First-principles data

infinite-layer CaCuO2
functional: SevenNet-0 (machine-learned potential)
V/N: 12.0 Å³ per atom

Sc6Pd3LiAg2 (space group Immm)
functional: SevenNet-0 (machine-learned potential)
V/N: 19.1 Å³ per atom

strontium orthosilicate (Sr2SiO4) (space group I4/mmm)
functional: DFT (r2SCAN)
V/N: 12.0 Å³ per atom

Mo4AlC2As (space group P-6m2)
functional: DFT (r2SCAN)
V/N: 13.4 Å³ per atom

ScCoC2 (space group Amm2)
functional: DFT (r2SCAN)
V/N: 10.5 Å³ per atom

HfTi2Zn3 (space group P4/mmm)
functional: DFT-PBEsol
V/N: 15.7 Å³ per atom

Sc3ZnO (space group Pm-3m)
functional: hybrid DFT (HSE06)
V/N: 16.5 Å³ per atom

La2Zn2Al4SiGe (space group Amm2)
functional: PET-OMat-S (machine-learned potential)
V/N: 19.9 Å³ per atom

Ag2HgSnS3Se (space group Cm), uniaxial strain ∥ [010]: -1%
functional: DFT (r2SCAN)
V/N: 25.4 Å³ per atom

BaHgAsH (space group P4/nmm)
functional: optB88-vdW
V/N: 22.7 Å³ per atom

ZnSnS2 (space group Pmc2_1)
functional: r²SCAN+rVV10
V/N: 25.4 Å³ per atom

B19 MoIr (space group Pmma), -1% biaxial strain in the (001) plane
functional: DFT-PBEsol
V/N: 14.3 Å³ per atom
measured: unstrained MoIr (Pmma): volume = 14.64 Å³/atom (diffraction)

Sc2S (space group P4/nmm)
functional: HISS
V/N: 20.2 Å³ per atom

Ga3VO7 (space group R3m), +2% biaxial strain in the (11-20) plane
functional: DFT (r2SCAN)
V/N: 12.1 Å³ per atom

In2AlGaSe4 (space group P1)
functional: SevenNet-0 (machine-learned potential)
V/N: 29.0 Å³ per atom

SnZn3Se3Te (space group R3m)
functional: PET-MAD-S 1.6 (machine-learned potential)
V/N: 27.4 Å³ per atom

ruthenium (Ru) (space group Cmcm)
functional: optB86b-vdW
V/N: 13.5 Å³ per atom
measured: Ru (P63/mmc): volume = 13.55 Å³/atom (diffraction)

yttrium orthovanadate (YVO4) (space group I4_1/amd)
functional: OFR2
V/N: 13.2 Å³ per atom
measured: volume = 13.28 Å³/atom (diffraction)

Al5P2As2Sb (space group Imm2)
functional: DFT (r2SCAN)
V/N: 23.1 Å³ per atom

CoNiGeSi3 (space group R3m), +1.6% uniaxial strain along [0001]
functional: SevenNet-l3i5 (machine-learned potential)
V/N: 13.6 Å³ per atom

Cs2Be2PAs (space group P-6m2)
functional: DFT (r2SCAN)
V/N: 25.5 Å³ per atom

Ti6PtSn2 (space group P-62m)
functional: DFT (r2SCAN)
V/N: 18.1 Å³ per atom

CoWP2 (space group P6_3/mmc)
functional: SOGGA
V/N: 12.7 Å³ per atom

SrInBi2 (space group C2/m)
functional: DFT (r2SCAN)
V/N: 31.3 Å³ per atom

In2Al5As4P3 (space group R3m)
functional: PET-MAD-S 1.6 (machine-learned potential)
V/N: 23.3 Å³ per atom

chalcopyrite Ga0.5Al0.5N
functional: PET-OMat-S (machine-learned potential)
V/N: 11.2 Å³ per atom

HfNb2C3 (space group P-3m1)
functional: DFT-PBEsol
V/N: 13.4 Å³ per atom

BaMgAg2Ga (space group Imm2)
functional: HISS
remark: doubtful: it relaxed to a cell whose proportions differ from the given one's by over 8%
V/N: 25.6 Å³ per atom

Ag2CdSiSSe3 (space group Cm), +2% isotropic strain within the (001) plane
functional: hybrid DFT (HSE06)
V/N: 25.3 Å³ per atom

In2Ga3As4Sb (space group R3m), -2% isotropic strain within the (0001) plane
functional: SG4
V/N: 25.2 Å³ per atom

MgZnGe2As4 (space group I-4)
functional: DFT-PBEsol
V/N: 23.5 Å³ per atom

La3GeSe2 (space group C2/m)
functional: r²SCAN+SOC
V/N: 29.5 Å³ per atom